DFT results

Formula  Symmetry  Case  Theory  Remark  Result  expt.
BaRu3Ni2  P6/mmm  -  DFT-PBEsol  -  calculated density 9.516 g cm⁻³; mean NN distance 2.637 Å; cell parameter a 5.199 Å; lattice constant c 4.159 Å; Ru-site bond length averaged over the 8 nearest neighbours 2.582 Å  -
Mg₃HfTi₂Pt₆  Cmmm, no. 65  -  optB86b-vdW  -  electronic density of states near the Fermi level (within about 0.4 eV) 0.550 states/eV per atom; spin polarization near the Fermi level 5.56 %; largest local magnetic moment (spin contribution) 0.529 Bohr magnetons  -
laitakarite (Bi₄Se₃)  -  uniaxial strain ε = +2.4% along [112̄0]  GFN1-xTB (tight binding)  -  volume per atom 27.6 A^3/atom  unstrained Bi4Se3 (R-3m): volume = 30.08 Å³/atom (diffraction)
ScWO4  Cmmm  -  PET-OMAD-S (machine-learned potential)  -  lowest zone-center optical phonon frequency (negative if imaginary) 135.2 cm^-1  -
MnPtCu₂  P4/mmm, no. 123  under an applied pressure of 5 GPa  mTASK  -  total magnetic moment per atom 1.19 μB per atom  -
NbWMo2Si2Ge6  Imm2  -  DFT-r2SCAN  -  volume per atom 14.9 A^3/atom  -
Cr₄CP₃  C2, no. 5  -  DFT-PBEsol  -  electronic density of states near the Fermi level (within about 0.4 eV) 0.683 states/eV per atom  -
PdTeI2  P21/m  +0.75% shear strain between [100] and [010]  DFT (LDA)  doubtful: this method may have relaxed the cell to another structure than the given one  electronic density of states near the Fermi level (within about 0.2 eV) 0.146 states/eV per atom  -
Li₂NbO₃  Immm, no. 71  -  BLYP  -  electronic density of states near the Fermi level (within about 0.2 eV) 0.234 states/eV per atom  -
Hf₂PdNiSi₄  Pm, no. 6  -  DFT-r2SCAN  -  electronic density of states near the Fermi level (within about 0.2 eV) 0.476 states/eV per atom  -
CoPt₂Ni₈  C2/m, no. 12  -0.5% biaxial strain parallel to (010)  DFT-r2SCAN  -  total magnetic moment per atom 0.76 μB per atom  -
Nb2VCr2N5  R3m  -  MACE-MPA-0 (machine-learned potential)  -  G_Hill 89.80 GPa; Hill-averaged Young's modulus 241.0 GPa; c11 371.2 GPa; c12 195.2 GPa; c13 197.1 GPa; c33 364.1 GPa  -
CaGeAs₂O₈  C2/m, no. 12  -  DFT-PBEsol  without LO-TO splitting  ω_max(Γ) 927 cm^-1  -
Co2BC  P-6m2  -  DFT-r2SCAN  -  electronic density of states near the Fermi level (within about 0.4 eV) 0.504 states/eV per atom  -
Nb7Mo  P4/mmm  +1.5% biaxial strain in the (110) plane  PET-MAD-S 1.6 (machine-learned potential)  -  volume per atom 18.1 A^3/atom  -
Ni₂CuIn  Fm3̄m, no. 225  -  DFT-PBEsol  -  electronic density of states near the Fermi level (within about 0.2 eV) 0.605 states/eV per atom; mean Fermi speed 5.007 10⁵ m/s  -